Simulation summary

* ScGaN₂ in No. 166, same cell size and shape as InGaN₂: MACE-MPA-0 (machine-learned potential) polycrystalline shear modulus in the Voigt-Reuss-Hill approximation 46.16 GPa, polycrystalline Young's modulus (Hill) 124.3 GPa, elastic modulus C11 305.8 GPa, elastic modulus C12 106.9 GPa, elastic modulus C13 29.53 GPa, elastic modulus C33 279.6 GPa
* Hf2ZrTiN4 in Pmm2, -1% biaxial strain in the (001) plane: DFT-PBE first-shell N bond distance (max.) 2.310 Å, strain component in the direction normal to (001) 0.702 %
* HfZrSe₃Te in No. 156: rev-vdW-DF2 V/N 26.2 Å3/atom
* Ba₂SnTiO₆ in No. 38, biaxially strained by +1% in the (001) plane: hybrid DFT (HSE06) calculated energy gap 3.57 eV
* Sc₄Te in No. 114: DFT-PBE electronic DOS in a window of about ±0.2 eV centered on the Fermi energy 0.988 states/eV per atom
* CdInAlO4 in Imma, +1.2% biaxial strain in the (001) plane: DFT-PBE unit cell dimension a 6.168 Å, lattice constant b 6.511 Å, lattice constant c 8.849 Å, D_calc 5.948 g/cm³, average nearest-neighbour interatomic distance 2.028 Å, d_min(O–first shell) 1.929 Å
* cupric selenide in No. 131: DFT (r2SCAN) (remark: without LO-TO splitting) top zone-centre optical mode 245 cm-1 [expt.: CuSe (hexagonal CuSe, P63/mmc): highest zone-centre phonon = 262 cm⁻¹ (powder, micro-Raman spectroscopy)]
* B₆N₃AsP₂ in No. 157: PET-OMat-S (machine-learned potential) V/N 9.1 Å3/atom